Simulation summary

At the r2SCAN+U+rVV10 level, V2O5 in P21/m shows a ΔEf of -2.2 eV/atom. In experiments on V2O5 (Pmmn), the formation enthalpy is -1551 kJ/mol (powder, 298 K, standard enthalpy quoted from the CRC Handbook).

According to r2SCAN, the (30-32) surface of hexagonal Pd2Ge in P-62m has a surface energy γ of 1.3 J/m².

According to the study of doping limits (r2SCAN, against HSE06's band edges), ordered Mg1.5Hg0.5Al2Se5 in C2 has a p-type doping limit relative to the valence band maximum of 0.97 eV, an E_CBM − E_pin for n-type doping of 0.94 eV and a min(n-type doping limit below CBM, p-type doping limit above VBM) of 0.94 eV.

At the r2SCAN level, Y2Zr4C3N3 in P2_1/m shows a volumetric mass density of 6.40 g/cm³, a formation energy with respect to competing phases of 46 meV/atom, a cohesive energy per atom of 7.15 eV/atom and a density of states at the Fermi energy of 0.14 per eV per atom.

According to r2SCAN, a neutral V_O center in TiGeO4 in Pmn2_1 (O-rich) has a defect formation enthalpy ΔHf of 4.9 eV.

According to HSE06, magnesium beryllium telluride (MgBeTe2) in I-42d has a computed band gap of 2.9 eV.

According to r2SCAN, titanium tantalum tungsten nitride (Ti4TaW5N10) in Cm has a ΔEf of -1.1 eV/atom.

According to HSEsol, lithium gallium nitride (Li3Ga5N6) in Cm has a total magnetic moment per atom of 0.0 Bohr magnetons per atom.

At the r2SCAN+U level, yttrium copper oxide (YCuO2) in P2_1/m shows a total magnetic moment per atom of 0.0 Bohr magnetons per atom.

According to r2SCAN, KVO2(OH)2 in P2_12_12_1 has a shear modulus G of 13 GPa and a Young modulus of 33 GPa.

At the HSE06 level, Li3PO4 in I-42m shows a computed direct band gap of 8.59 eV. Measurements on Li3PO4 (Pnma) find an optical gap of 8.37 eV (single crystal, 78 K, optical absorption edge at K = 100 cm-1).

At the HSE06 level, Ba4SiTeSe in I2_12_12_1 shows a computed direct band gap of 0.93 eV.

At the PBEsol level, Sr2Pt6Sn in Fm-3m shows a ΔEf of -0.5 eV/atom.

According to r2SCAN, L12 PtAu3 in Pm-3m has a volumetric mass density of 19.30 g/cm³, a formation energy with respect to competing phases of 30 meV/atom, a cohesive energy per atom of 3.96 eV/atom and a density of states at the Fermi energy of 0.40 per eV per atom.

At the derived from HSE06, and from the study of self-trapping (r2SCAN+rVV10, with the carrier's self-interaction removed), with any spin-orbit correction level, Sm3Hf(HO2)(SeO4)4(OH)4·3H2O in P1 (remark: 4f levels left out) shows a computed energy gap, corrected for any spin-orbit coupling, minus the depth of the self-trapped hole (STH) state measured from the VBM of 0.83 eV.

At the r2SCAN level, intermetallic CrIr3 in Pm-3m shows a volumetric mass density of 18.93 g/cm³, a formation energy with respect to competing phases of -38 meV/atom, a cohesive energy per atom of 6.46 eV/atom and a density of states at the Fermi energy of 0.70 per eV per atom.

At the r2SCAN level, the (010) surface of iron gallium nitride (Fe2Ga5N7) in Imm2 shows a surface energy γ of 1.8 J/m².

At the band alignment in G0W0 (on r2SCAN's bands) level, the (011) surface of U2V2O9(SeO4)2 in P-1 shows a G0W0 ionization potential of 9.06 eV and a depth of the G0W0 quasiparticle conduction band edge below the vacuum level of 4.92 eV.

At the r2SCANh level, Pb16PdZr4Ti11O48 in I4mm shows a total magnetic moment per atom of 0.0 Bohr magnetons per atom.

At the r2SCAN+rVV10 level, Li2Ge2O5 in Ccc2 shows a ΔEf of -2.0 eV/atom.

At the r2SCAN level, NaRuO3 in P-31c shows a total magnetic moment per atom of 0.0 Bohr magnetons per atom.

At the r2SCAN+rVV10 level, SrPbMo2O8 in I-4 shows a ΔEf of -2.4 eV/atom.

At the r2SCAN+rVV10 level, cesium yttrium nitride (CsY30N30) in Fmmm shows a total magnetic moment per atom of 0.0 Bohr magnetons per atom.

According to RPBE, the (001) surface of Y3GaS2 in Immm has a N adsorption energy (RPBE) of -1.01 eV.

At the r2SCAN level, CaGdPt2 in P4/mmm shows an incompressibility of 86 GPa.

According to the study of doping limits (r2SCAN, against HSE06's band edges), KSnPS4 in P21 has an E_CBM − E_pin for n-type doping of 1.49 eV.

At the r2SCAN+rVV10 level, CsZr4N5 in R-3m shows a volumetric mass density of 6.71 g/cm³, a formation energy with respect to competing phases of 17 meV/atom, a cohesive energy per atom of 6.57 eV/atom and a density of states at the Fermi energy of 0.20 per eV per atom.

According to r2SCAN, manganese cobalt germanide (Mn2CoGe) in P4/nmm (elements: metals) has a ΔE for the lowest-energy site swap of two unlike atoms of 0.66 eV.

According to r2SCAN, ScZr23N32 in Pm (remark: −1.87 eV on another face) has a r²SCAN ΔE_ads(O) of 1.86 eV.

At the r2SCAN+rVV10 level, titanium gallium nitride (Ti2Ga3N) in P-3m1 shows a total magnetic moment per atom of 0.0 Bohr magnetons per atom.

According to r2SCANh, Sr8Sn7TeO24 in P-1 has a volumetric mass density of 6.35 g/cm³.

At the r2SCAN level, calcium aluminum sulfide (CaAl2S4) in Pnma shows an atomic volume of 22 Å³/atom.